DFT results

IrPt3 [Pm-3m], (311) surface, 11.7 Å film; PET-OMat-S (machine-learned potential); γ_surf: 1.92 J m-2
ordered Sn₀.₄Ge₀.₆Te [#160]; DFT-HSE06 (remark: doubtful: it includes the strain energy of another functional's geometry); formation enthalpy: -0.14 eV per atom
M-type GdTaO4 [C2/c], (010) surface, 11.0 Å film; DFT-PBEsol; theoretical Eg: 2.55 eV
scheelite lanthanum niobate, Ga_{Nb}, 1 out of 8; DFT-HSE06 (remark: doubtful: the run may have ended in a false, metastable or unconverged electronic or spin state); ΔE_sub: 9.12 eV
TaIrZn₂ [#216]; DFT-PBEsol (remark: without LO-TO splitting); highest-frequency Γ mode without LO–TO splitting: 196 cm-1
Hf2FeIn [P4/mmm], (110) surface, 10.7 Å film; DFT-HSE06; theoretical Eg: 0.00 eV
FeCoHfSi2 [I-4m2]; DFT-PBEsol; density of states within about 0.2 eV of the Fermi energy: 0.523 states/eV per atom; GH: 111.4 GPa; VRH Young's modulus: 283.0 GPa; elastic constant C11: 329.4 GPa; elastic constant C12: 149.0 GPa; elastic constant C13: 134.6 GPa
Co₅Se₈ (001) [#216], slab thickness = 4.8 Å; DFT (LDA); work function φ: 5.18 eV
Mo₂S₂SeTe [#6], two-dimensional (2D) nanosheet, N = 2 layers; DFT-r2SCAN; theoretical minimum direct band gap: 0.902 eV
La₂SbTe₃ (100) [#129], slab thickness = 11.1 Å; DFT-r2SCAN; work function φ: 4.75 eV
Co₅Si (101) [#123], slab thickness = 5.0 Å; DFT-PBEsol; work function φ: 4.60 eV
CoNi5 [P4/mmm], (101) surface, 9.5 Å film; DFT-PBEsol; magnetic moment: 0.84 Bohr magnetons per atom
Sn₃GeSi₂ [#8]; DFT-HSE06; theoretical widest DOS gap near the Fermi level EF: 0.635 eV; theoretical gap between the highest occupied and lowest unoccupied levels: 0.635 eV
4H-silicon carbide; mBJ; theoretical widest DOS gap near the Fermi level EF: 3.183 eV; theoretical gap between the highest occupied and lowest unoccupied levels: 3.183 eV [observed: band gap = 3.26 eV (4H, indirect)]
CsCeCuS₃ [#63], La_{Ce}, 1 out of 6; SevenNet-0+D3(BJ) (machine-learned potential); ΔE_sub: 0.06 eV
HfZrCoAs, (100) film, about 10 Å thick (on the ordered crystal's own axes); HSEsol; density of states within about 0.2 eV of the Fermi energy: 0.520 states/eV per atom
ZrSHCl [#160], V_{Cl}×, 28-atom supercell, referenced to the pure elements; r2SCAN+D3(BJ); E_form: 3.93 eV
LaY₂In₃ [#123]; vdW-DF-C09; density of states within about 0.4 eV of the Fermi energy: 0.646 states/eV per atom
Sr₂Rh₃Sn [#166], Ba_{Sr}, 1 out of 8; mBEEF (remark: doubtful: it includes the strain energy of another functional's geometry); ΔE_sub: 0.28 eV
Pb₇Sn₂ [#162]; LAK; average volume per atom: 34.0 Å^3/atom
PtNi₂Si₃ [#160]; HSE12; density of states within about 0.2 eV of the Fermi energy: 0.309 states/eV per atom
AgAlSSe [#9]; DFT-r2SCAN; electron effective mass: 0.20 m0
AgHgF₆ [#2], Fᵢ×, 32 atoms per supercell; HISS; density of states within about 0.4 eV of the Fermi energy: 0.121 states/eV per atom
NbW₅Mo₄ [#123]; DFT-PBEsol; bulk elastic modulus: 294 GPa
Na₃Sr₃P₂Sb [#189]; DFT-PBEsol; electron effective mass: 0.18 m0
CuGeNO [#26]; SevenNet-l3i5 (machine-learned potential); wavenumber of the lowest-lying optical phonon at the Brillouin zone centre (negative if imaginary): 80.80 cm-1
Zr₂TiRuN₄ [#11], Ti_{Zr}× (site 1 of 2), 32-atom supercell, referenced to the pure elements; DFT-PBEsol; E_form: 0.10 eV
Ni3Sn [P63/mmc], Ag substituting for Sn, 1 in 6; DFT-r2SCAN; density of states within about 0.4 eV of the Fermi energy: 1.101 states/eV per atom
2H-tungsten disulphide [#194], two-dimensional (2D) nanosheet, N = 4 layers; HSE06@PBE; IP: 5.32 eV [observed: WS2 (R3m): ionisation energy = 5.74 eV (film, 1 layer)]
Au15AgIn4 [P4/mmm], Sn substituting for In (site 2 of 2), 1 in 8; DFT-r2SCAN; density of states within about 0.4 eV of the Fermi energy: 0.308 states/eV per atom
Na₂LiBiO₄ [#69]; MACE-MPA-0+D3(BJ) (machine-learned potential); average volume per atom: 12.6 Å^3/atom
FePS [#14]; DFT-r2SCAN; a-axis lattice constant: 5.499 Å; cell parameter along the b axis: 5.489 Å; lattice parameter c: 5.544 Å